With r²SCAN, we obtain for 2H-MoSe2 a volume per atom of 21.7 Å3/atom.

Experiment gives La2Ti2O7 (P21) a band gap of 3.8 eV (monoclinic perovskite). With HSE06+D3, we obtain for La2Ti2O7 [P21] a computed direct gap E_g^dir of 4.54 eV.

With revPBE, we obtain for LaOs4Sb12 [Im-3] a volume per atom of 25.0 Å3/atom.

With HSE06+D3, we obtain for LiZnPO4 [#9] a computed direct gap E_g^dir of 6.44 eV.

Calculations on Ba2ZnWO6 [Fm-3m] with vdW-DF3-opt2 yield a computed direct gap E_g^dir of 3.12 eV.

Experimentally, InSb (F-43m) has a C44 of 30 GPa (single crystal). Calculations on InSb-I with vdW-DF-cx yield an elastic stiffness coefficient c33 of 58.8 GPa, an elastic stiffness coefficient c44 of 26.2 GPa and an elastic stiffness coefficient c66 of 26.2 GPa.

Experimentally, TiRu (Pm-3m) has a volume of 14.47 Å³/atom (diffraction). With r²SCAN+D4, we obtain for B2 TiRu a volume per atom of 14.3 Å3/atom.

When ErAu (Pm-3m) is measured, a = 3.535 Å (diffraction). With RPBE, we obtain for intermetallic ErAu [#221] a lattice parameter along the a axis of 3.605 Å.